DFT results

[r2SCAN+D3(BJ)] YCaC4 (#65), +1% uniaxial strain parallel to [001]: electronic density of states near the Fermi level (within about 0.2 eV) = 0.146 states/eV per atom, strain energy = 0.764 meV/atom, σ_uniaxial (tensile > 0) = 1.639 GPa
[DFT (LDA)] Ga3AlBSb5 (R3m): electronic density of states near the Fermi level (within about 0.2 eV) = 0.035 states/eV per atom
[HSE12s] AlFe2La (#166) (remark: doubtful: the cell isn't fully relaxed): electronic density of states near the Fermi level (within about 0.2 eV) = 0.717 states/eV per atom, spin polarization near the Fermi level = -32.38 %, maximum spin magnetic moment on a single atom = 3.220 μ_B
[r2SCAN+SOC] PbPd5 (#155): electronic density of states near the Fermi level (within about 0.2 eV) = 0.638 states/eV per atom
[DFT (r2SCAN)] AgPd2Sc (#123): electronic density of states near the Fermi level (within about 0.2 eV) = 0.384 states/eV per atom, average Fermi velocity = 2.460 10⁵ m/s
[hybrid DFT (HSE06)] AlGa2PdPt2Ti3 (#38) (remark: doubtful: the average over energy may be far from the value at the Fermi level itself, and can even change the other way): electronic density of states near the Fermi level (within about 0.2 eV) = 0.287 states/eV per atom
[DFT-PBEsol] Ti2CuAl3 (R-3m), +1.5% biaxial strain in the (11-20) plane: electronic density of states near the Fermi level (within about 0.2 eV) = 0.942 states/eV per atom, spin polarization near the Fermi level = -6.44 %, maximum spin magnetic moment on a single atom = 0.181 μ_B, strain energy = 6.028 meV/atom, ⟨σ∥⟩ (tension positive) = 4.237 GPa
[TASK] tetracobalt nitride (Co4N) (#221), biaxially strained by -1.5% in the (111) plane: electronic density of states near the Fermi level (within about 0.2 eV) = 0.897 states/eV per atom, spin polarization near the Fermi level = -87.36 %, maximum spin magnetic moment on a single atom = 2.063 μ_B; vs expt.: Co4N (Pm-3m): ordered moment 1.48 μB (film, for Co, 300 K, XMCD)
[mBEEF] Al2PtRh (#47): electronic density of states near the Fermi level (within about 0.2 eV) = 0.258 states/eV per atom, average Fermi velocity = 8.335 10⁵ m/s
[optB88-vdW] Ca2Sn2AsP (P4mm): electronic density of states near the Fermi level (within about 0.2 eV) = 0.243 states/eV per atom
[hybrid DFT (HSE06)] Ga3ZnLu (#107): electronic density of states near the Fermi level (within about 0.2 eV) = 0.232 states/eV per atom
[rev-vdW-DF2] Sn2PtCdO6 (#65), under an applied pressure of 3 GPa: electronic density of states near the Fermi level (within about 0.2 eV) = 0.077 states/eV per atom
[r2SCAN+rVV10] Co8Pd (#139), biaxially strained by +2% in the (001) plane: electronic density of states near the Fermi level (within about 0.2 eV) = 0.736 states/eV per atom, spin polarization near the Fermi level = -63.48 %, maximum spin magnetic moment on a single atom = 1.990 μ_B, strain energy = 5.439 meV/atom, ⟨σ∥⟩ (tension positive) = 3.668 GPa
[BEEF-vdW] Cu4TiLi (#216): electronic density of states near the Fermi level (within about 0.2 eV) = 0.784 states/eV per atom
[r2SCAN+SOC] Sn2CuAu2Ni (#71), +2.25% uniaxial strain parallel to [001]: electronic density of states near the Fermi level (within about 0.2 eV) = 0.402 states/eV per atom
[TPSS] AuBiTe2 (R-3m), on the lattice of InBiTe2: electronic density of states near the Fermi level (within about 0.2 eV) = 0.451 states/eV per atom, average Fermi velocity = 6.108 10⁵ m/s